Simulation summary

Calculations on the (10-10) facet of alpha-gallium trifluoride (d_slab = 4.3 Å) with HSE06@PBE yield a calculated min. direct gap of 6.598 eV. In the lab, bulk GaF3 (R-3c) shows a band gap of 9.8 eV.
Calculations on a two-dimensional structure of hexagonal boron nitride (P-6m2) (2-layer-thick film) with HSE06@PBE yield a calculated min. direct gap of 5.948 eV. Experiment gives BN (hexagonal (layered), P63/mmc) a smallest direct gap of 6.42 eV (film, 300 K, photocurrent excitation spectroscopy).
With DFT-r2SCAN, we obtain for the (110) facet of B1 lithium chloride (d_slab = 19.7 Å) a calculated min. direct gap of 5.946 eV. In the lab, bulk LiCl (NaCl structure, Fm-3m) shows a band gap of 9.4 eV.
Calculations on the (010) facet of orthorhombic niobium(V) oxide (Pmmn) (d_slab = 12.9 Å) with HSE06@PBE yield a calculated min. direct gap of 4.220 eV. Experiment gives bulk Nb2O5 (orthorhombic, Pbam) a band gap of 3.5 eV.